NbS2 in R-3m (at 1 GPa) was studied in r²SCAN+D3(BJ) (remark: without LO-TO splitting), where its highest-frequency Γ mode without LO–TO splitting equals 406 cm^-1. As measured, NbS2 (3-layer polytype, R3m) at ambient pressure has a highest zone-centre phonon of 450 cm⁻¹ (Raman spectroscopy). MnPd₈ in I4/mmm, tetragonal was studied in r2SCAN (remark: without LO-TO splitting), where its highest-frequency Γ mode without LO–TO splitting equals 203 cm^-1. Within PET-OMat-S (machine-learned potential), Pb₄SSe₂Te in R3m, rhombohedral (under biaxial strain of +3% in the (112̄0) plane) (remark: without LO-TO splitting) is found to have a highest-frequency Γ mode without LO–TO splitting of 193 cm^-1. Within PBEsol, SrNiSiN in P4/nmm, tetragonal (remark: without LO-TO splitting) is found to have a highest-frequency Γ mode without LO–TO splitting of 913 cm^-1.